Relaxed structures from a DFT study of W on Sc's site in Sc2O3 (Ia-3)

They can include metastable forms and reference structures, such as a clean host or a free molecule. Learned potentials proposed many of the starting structures, and made any amorphous part.

A periodic cell (O48Sc31W, charge -3), relaxed in DD-RSH-CAM with forces of up to 0.11 eV/Å left:
80
Lattice="0 0 -9.8336 0 9.8336 0 9.8336 0 0" pbc="T T T"
Sc 7.376 7.048 -9.832
Sc 2.375 7.807 -9.773
Sc 2.311 2.701 -9.724
W 0.325 0.129 -9.59
O 3.691 1.381 -8.997
O 6.279 3.632 -8.905
O 1.349 6.185 -8.923
O 8.474 8.544 -8.868
O 6.219 0.923 -8.467
O 8.742 1.491 -8.525
O 0.871 3.641 -8.518
O 8.483 5.837 -8.483
O 5.836 6.319 -8.541
O 3.993 8.517 -8.545
O 3.593 3.982 -8.434
O 1.341 8.617 -8.139
Sc 4.929 2.454 -7.76
Sc 9.773 7.34 -7.698
Sc 2.655 0.164 -7.601
Sc 7.774 0.008 -7.426
Sc 2.074 4.921 -7.39
Sc 7.005 4.912 -7.382
Sc 0.137 2.286 -7.153
Sc 4.883 7.432 -7.023
O 3.963 1.405 -6.254
O 8.507 4.011 -6.285
O 3.606 5.86 -6.306
O 6.217 8.904 -6.312
O 1.335 0.883 -6.183
O 5.857 3.538 -6.217
O 0.916 6.251 -6.197
O 8.857 8.412 -6.175
O 8.491 1.283 -5.863
O 1.397 3.588 -5.879
O 6.275 6.22 -5.857
O 3.581 8.495 -5.787
Sc 4.894 0.001 -4.962
Sc 7.408 2.805 -4.95
Sc 2.454 2.077 -4.915
Sc 4.897 4.912 -4.928
Sc 9.83 4.868 -4.937
Sc 2.451 7.02 -4.931
Sc 7.359 7.73 -4.915
Sc 0.006 9.814 -4.913
O 6.314 1.299 -3.994
O 3.528 3.623 -3.974
O 8.443 6.201 -3.975
O 1.363 8.504 -3.983
O 3.627 0.941 -3.56
O 0.91 1.367 -3.645
O 8.885 3.522 -3.627
O 6.209 3.981 -3.553
O 3.973 6.29 -3.618
O 5.863 8.458 -3.624
O 1.288 5.84 -3.527
O 8.536 8.87 -3.519
Sc 4.905 2.456 -2.817
Sc 0.009 7.373 -2.796
Sc 7.058 0.013 -2.455
Sc 7.715 4.917 -2.466
Sc 2.802 4.908 -2.415
Sc 2.102 9.799 -2.432
Sc 9.832 2.424 -2.098
Sc 4.9 7.383 -2.102
O 8.569 0.975 -1.386
O 1.272 3.99 -1.361
O 6.203 5.864 -1.385
O 3.665 8.893 -1.422
O 5.876 1.377 -1.335
O 3.998 3.559 -1.32
O 8.862 6.316 -1.307
O 0.968 8.432 -1.302
O 1.512 1.361 -1.151
O 8.422 3.644 -0.968
O 6.324 8.54 -0.961
O 3.523 6.228 -0.935
Sc 4.927 0.004 -0.018
Sc 7.387 2.103 -0.031
Sc 4.867 4.916 -0.002
Sc 9.819 4.932 -0.013
